{"formula": "NiRh₃AlSi₃", "sg": "R3, rhombohedral", "xc": "r2SCAN", "formation energy [eV/atom]": -0.8}
{"formula": "Cd₂CoFeO₆", "sg": "P2₁/c, monoclinic", "xc": "r2SCAN+U", "formation energy [eV/atom]": -1.1}
{"formula": "K₂HgMnF₆", "sg": "Fm3̄m, cubic", "xc": "r2SCAN", "volume per atom [Å^3/atom]": 16}
{"formula": "LiAgIn₂S₄", "sg": "Pc, monoclinic", "xc": "r2SCAN+rVV10", "mass density [g/cm³]": 4.20, "formation energy ΔE_cp relative to the most competing phases [meV atom⁻¹]": 0, "crystal binding energy relative to isolated atoms [eV/atom]": 3.64}
{"formula": "Ag₆Mo₂O₇ClF₃", "sg": "P3m1, trigonal", "xc": "r2SCAN", "net magnetic moment μ [μB per atom]": 0.0}
{"formula": "CsFeCrTe3", "sg": "Cmcm", "xc": "r2SCAN+rVV10", "volume per atom [Å^3/atom]": 31}
{"formula": "NCl5", "sg": "R3m", "xc": "r2SCAN+D3", "net magnetic moment μ [μB per atom]": 0.0}
{"formula": "Ca₂Ru₃CuGe₄", "sg": "P4̄m2, tetragonal", "xc": "isotropic Eliashberg theory in PBEsol", "isotropic Eliashberg T_c [K]": 0.2}
{"formula": "Eu₃Cu₂P₂N", "sg": "R3̄m, rhombohedral", "xc": "r2SCAN", "mass density [g/cm³]": 7.27, "formation energy ΔE_cp relative to the most competing phases [meV atom⁻¹]": 51, "crystal binding energy relative to isolated atoms [eV/atom]": 4.24, "electronic DOS g(E_F) [per eV per atom]": 0.99}
{"formula": "KLi₂AlF₆", "sg": "P6₃mc, hexagonal", "xc": "r2SCAN", "net magnetic moment μ [μB per atom]": 0.0}
{"formula": "LaAuAl₃", "sg": "I4mm, tetragonal", "xc": "r2SCAN", "mass density [g/cm³]": 6.64, "crystal binding energy relative to isolated atoms [eV/atom]": 4.35, "electronic DOS g(E_F) [per eV per atom]": 0.24}
{"formula": "LiAgCu2O4", "sg": "C2/m", "xc": "r2SCAN+rVV10", "formation energy [eV/atom]": -0.9}
{"formula": "MnFe₂Co₂", "sg": "R3̄m, rhombohedral", "xc": "r2SCAN", "mass density [g/cm³]": 8.02, "crystal binding energy relative to isolated atoms [eV/atom]": 4.55, "electronic DOS g(E_F) [per eV per atom]": 0.32}
{"formula": "Ca₂Pt₉B₄", "sg": "P3̄m1, trigonal", "xc": "r2SCAN", "formation energy [eV/atom]": -0.6}
{"formula": "CdTiTeO₆", "sg": "P6₃22, hexagonal", "xc": "r2SCAN", "compression modulus [GPa]": 129}
{"formula": "MnBr₂·2H₂O", "sg": "C2/m, monoclinic", "xc": "r2SCAN+U+rVV10", "volume per atom [Å^3/atom]": 14}
{"formula": "LaBr₃", "sg": "P6₃/mmc, hexagonal", "xc": "r2SCAN+D4", "volume per atom [Å^3/atom]": 41, "observed": "LaBr3 (P63/m): volume = 30.98 Å³/atom (diffraction)"}
{"formula": "gamma-P₃N₅", "xc": "r2SCAN", "shear elastic modulus [GPa]": 129, "modulus of elasticity [GPa]": 299}
{"formula": "YUB₈", "sg": "Cmmm, orthorhombic", "xc": "r2SCAN", "volume per atom [Å^3/atom]": 10}
{"formula": "PbZrF₆", "sg": "P6̄, hexagonal", "xc": "HSE06", "net magnetic moment μ [μB per atom]": 0.0}
{"formula": "RbInO₂", "sg": "I4̄2d, tetragonal", "xc": "PBE", "net magnetic moment μ [μB per atom]": 0.0}
{"formula": "C₅H₈N₂Cl₂", "sg": "Cmcm, orthorhombic", "xc": "r2SCAN+D4", "formation energy [eV/atom]": -0.2}
{"formula": "Ba₂SbCl", "sg": "Pnma, orthorhombic", "xc": "HSE06", "computed band-gap energy [eV]": 1.2}
{"formula": "CrTaOF5", "sg": "P1", "xc": "r2SCAN+U", "formation energy [eV/atom]": -3.2}